First-principles data

Y6AsP4Bi [C2/m]; PBEsol; volume: 23.6 Å³ per atom
MgZn4S3Se2 [Imm2]; optPBE-vdW; volume: 22.3 Å³ per atom
Co2Ni2Cu3 [Imm2], uniaxially strained by -0.5% along [001]; EAM (force field); volume: 11.3 Å³ per atom
cubic CsPbCl3, uniaxially strained by +1% along [110]; r²SCAN; volume: 36.6 Å³ per atom [experiment: unstrained CsPbCl3 (Pm-3m): volume 35.22 Å³/atom (diffraction)]
MgVCl6 [R-3]; r²SCAN; volume: 21.8 Å³ per atom
WMo3P6Sb2 [Cm]; PBEsol; volume: 16.0 Å³ per atom
KNi2Sb2P2 [Immm]; PBEsol; volume: 22.1 Å³ per atom
Ga6P3AsSb2 [P3m1]; HSE06; volume: 23.5 Å³ per atom
tongbaite (Cr3C2), external pressure of 1.5 GPa; r²SCAN; volume: 8.6 Å³ per atom [experiment: Cr3C2 (Pnma) at ambient pressure: volume 8.98 Å³/atom (diffraction)]
Cs3K3Sb2 [R-3m]; HSE06; volume: 58.7 Å³ per atom
Y5AsSe4 [Immm]; r²SCAN; volume: 24.1 Å³ per atom
Ti5In11 [P4mm]; MACE-MPA-0 (machine-learned potential); volume: 20.7 Å³ per atom
Sc8Ge4O [R-3m], external pressure of 5 GPa; PBEsol; volume: 18.0 Å³ per atom
SrGe4Se4S [Immm]; PET-OMat-S (machine-learned potential); volume: 24.1 Å³ per atom
Ni5Ge [Cmme], ferromagnetically ordered; r²SCAN; volume: 10.9 Å³ per atom
GeSi2O6 [C222], (001) in-plane biaxial strain of -1.6%; PET-OMAD-S (machine-learned potential); volume: 14.5 Å³ per atom